Computed values

Ca₁₀As₂S₇ (Cmc2₁, no. 36) was studied in HSE06, where its calculated Eg^dir equals 1.41 eV and its calculated Eg (with SOC) equals 1.41 eV.
BeIn₂O₄ (Pnma, no. 62) was studied in HSE06, where its calculated Eg^dir equals 3.57 eV and its calculated Eg (with SOC) equals 3.57 eV.
Within HSE06, Al₂Si₂O₇ (C2/m, no. 12) is found to have a calculated Eg^dir of 7.35 eV, a crystal density of 3.45 g/cm3 and an energy above the convex hull of competing phases of 94 meV atom⁻¹. Experiment gives Al2Si2O7 (metakaolinite) a density of 2.6 g/cm³ (298 K).
Within HSE06, CdBeSeS (Cc, no. 9) is found to have a calculated Eg^dir of 3.05 eV.
Within HSE06, KGdF4 (Pnma) is found to have a calculated Eg^dir of 9.50 eV.
Within r2SCAN+U, nickel niobate (Pbcn, no. 60) is found to have a calculated Eg^dir of 3.54 eV and a calculated Eg (with SOC) of 3.16 eV. Measurements on NiNb2O6 (Pbcn) find a band gap of 2.2 eV (columbite-type orthorhombic).
CaGa₂SiAs₄ (I-42m, no. 121) was studied in HSE06, where its calculated Eg^dir equals 0.74 eV and its calculated Eg (with SOC) equals 0.69 eV.
HgCdOSe (Pca2₁, no. 29) was studied in HSE06, where its calculated Eg^dir equals 0.34 eV and its calculated Eg (with SOC) equals 0.16 eV.
PbZn(BO3)2 (P2/c) was studied in HSE06, where its calculated Eg^dir equals 2.46 eV and its calculated Eg (with SOC) equals 2.33 eV.
Cs₂PbO₃ (Cmcm, no. 63) was studied in HSEsol, where its calculated Eg^dir equals 3.03 eV, its calculated Eg (with SOC) equals 3.02 eV, its crystal density equals 6.67 g/cm3 and its energy above the convex hull of competing phases equals -52 meV atom⁻¹.
sodium beryllate (Ibam, no. 72) was studied in HSE06, where its calculated Eg^dir equals 5.75 eV.
Within HSE06, Li₃VSe₄ (P-43m, no. 215) is found to have a calculated Eg^dir of 2.72 eV and a calculated Eg (with SOC) of 2.43 eV.
HfSiO4 (I41/amd) was studied in HSE06, where its calculated Eg^dir equals 7.66 eV.
Within HSE06+D3, barium disulfide (P6₃/mmc, no. 194) is found to have a calculated Eg^dir of 3.16 eV, a calculated Eg (with SOC) of 3.11 eV, a crystal density of 3.42 g/cm3 and an energy above the convex hull of competing phases of 205 meV atom⁻¹. As measured, BaS2 (C2/c) has a band gap of 2.7 eV (film, 295 K, optical transmission). As measured, BaS2 (YbS2 type, C2/c) has a density of 3.84 g/cm³ (single crystal, X-ray density, X-ray diffraction).
In₄Ga₃O₉(AsO₄) (R-3, no. 148) was studied in HSE06, where its calculated Eg^dir equals 3.43 eV and its calculated Eg (with SOC) equals 3.37 eV.
LiMgTiTaO₆ (R3, no. 146) was studied in HSE06, where its calculated Eg^dir equals 5.33 eV.
Within HSE06, CsSi₃BP₄ (P1, no. 1) is found to have a calculated Eg^dir of 2.23 eV and a calculated Eg (with SOC) of 2.14 eV.
CsMg₄P₃ (P4/mmm, no. 123) was studied in r2SCAN, where its calculated Eg^dir equals 1.86 eV.
CsNb₃O₈ (Pnma, no. 62) was studied in HSE06, where its calculated Eg^dir equals 4.14 eV, its calculated Eg (with SOC) equals 3.98 eV, its crystal density equals 4.40 g/cm3 and its energy above the convex hull of competing phases equals 23 meV atom⁻¹.
Ti4RuO10 (P42/mnm) was studied in HSE06, where its calculated Eg^dir equals 2.19 eV.
InGa₃As₃P (Pmn2₁, no. 31) was studied in HSE06, where its calculated Eg^dir equals 1.37 eV.
Within HSE06, B2AsP (P3m1) is found to have a calculated Eg^dir of 3.18 eV and a calculated Eg (with SOC) of 1.54 eV.
Within HSE06, LiBa₃SiTe₄I₃ (P6₃, no. 173) is found to have a calculated Eg^dir of 2.71 eV, a crystal density of 4.77 g/cm3 and an energy above the convex hull of competing phases of 19 meV atom⁻¹.
Within HSE06, Cs₂RbMg₂Cl₇ (I4/mmm, no. 139) is found to have a calculated Eg^dir of 6.39 eV.